DFT results

| Formula | Space group | Case | measured | Method | Volume [Å³ per atom] |
|---|---|---|---|---|---|
| diamond-cubic Ge | - | - | volume = 22.64 Å³/atom (298 K, diffraction) | r²SCAN+rVV10 | 22.6 |
| Y2NiGa | Amm2, No. 38 | - | - | DFT (r2SCAN) | 22.0 |
| AcPdBi | P63/mmc | - | - | DFT (r2SCAN) | 28.8 |
| BaH2 | Pnma, No. 62 | - | volume = 18.54 Å³/atom (diffraction) | DFT (r2SCAN) | 18.5 |
| CsCo2Sb2 | I4/mmm | no spin | - | r²SCAN+rVV10 | 25.0 |
| NbCo2Ni | P4/mmm | - | - | DFT (r2SCAN) | 11.9 |
| RaNiSi | Pnma | - | - | DFT (r2SCAN) | 26.2 |
| LaZrAs | P4/nmm, No. 129 | - | - | DFT (PBE) | 25.0 |
| MgPtIn | Pnma, No. 62 | - | - | DFT (r2SCAN) | 19.1 |
| Ag3VS4 | Pmn21, No. 31 | - | - | DFT (r2SCAN) | 22.1 |
| ScRuGe | P-62m | - | - | DFT (r2SCAN) | 16.1 |
| NaSrBi2O6 | Pmc21, No. 26 | - | - | DFT (r2SCAN) | 14.3 |